DFT results

MACE-MPA-0 (machine-learned potential) predicts that GaZn6Ag3B2O12 (space group I222) has a volume of 11.6 Å³/atom.

DFT (PBEsol) predicts that Ru5VTa2 (space group Pbam) has a volume of 14.4 Å³/atom.

DFT (PBEsol) gives L12 NiFe3 a volume of 10.7 Å³/atom.

DFT (PBEsol) gives SrCa3Au6Ag2 (space group F222) a volume of 22.7 Å³/atom.

Experiment gives VNi3 (I4/mmm) a volume of 11.31 Å³/atom (diffraction). DFT (PBEsol) gives VNi3 (space group P63/mmc) a volume of 10.8 Å³/atom.

MACE-MPA-0+D3(BJ) (machine-learned potential) gives Au4Cs2AsP (space group Amm2) a volume of 32.4 Å³/atom.

DFT (PBEsol) predicts that Zn2Pt2Ru5Cu (space group C2) has a volume of 13.5 Å³/atom.

DFT (PBEsol) gives CuPtCo (space group I4mm) a volume of 12.5 Å³/atom.